DFT results

compound & symmetry & case & theory & remark & result & lab value \\
\hline
lutetium yttrium titanium oxide LuYTi$_2$O$_6$ & P4/mmm & - & AM05 & - & mean density of states in a window of roughly ±0.2 eV centred on E$_F$ 0.374 states/eV per atom & - \\
tetragonal perovskite PbTiO$_3$ & - & (001) plane strained biaxially by +1.6%, remaining dimensions unchanged & PET-MAD-S 1.6 (machine-learned potential) & - & elastic strain energy 6.142 meV per atom; mean in-plane stress (negative in compression) 4.519 GPa & - \\
ScHO$_2$ & Cmc2$_1$ & at 2 GPa & LDA & doubtful & average electron effective mass 1.52 mₑ & - \\
CrFe3O6 & R3 & - & PBEsol & doubtful: the gap is so narrow that the bands may be inverted & harmonic average of the effective mass of holes over crystal directions 1.824 mₑ & - \\
Ge$_7$C & Pmn2$_1$ & - & LDA & without LO-TO splitting & highest Γ-point phonon frequency 570 1/cm & - \\
beta-tin Ge & - & - & RPBE & doubtful: it includes the strain energy of another functional's geometry & relative energy (diamond lattice taken as zero) 268.8 meV per atom & - \\
PtNi3Al4 & Pm & - & PBE & - & cell volume per atom 13 Å3/atom & - \\
zinc-blende GaAs & - & ε$_{biax}$ = -1% in the (001) plane & GFN1-xTB (tight binding) & - & cell volume per atom 24 Å3/atom & unstrained GaAs (F-43m): volume 22.59 Å³/atom (diffraction) \\
ordered W$_{0.4}$Mo$_{0.6}$ & R-3m & - & PET-OMAD-S (machine-learned potential) & - & cell volume per atom 16 Å3/atom & - \\
BAs & F-43m & at the lattice parameters of BP & PBE & - & harmonic average of the effective mass of holes over crystal directions 0.233 mₑ & - \\
ordered In$_{1.5}$Ga$_{0.5}$O$_3$ & R3 & ε$_{biax}$ = -0.8% in the (0001) plane & MACE-MPA-0 (machine-learned potential) & - & cell volume per atom 12 Å3/atom & - \\
HgZn3S3Te & Cm & - & HSEsol & - & computed smallest direct gap 0.847 eV & - \\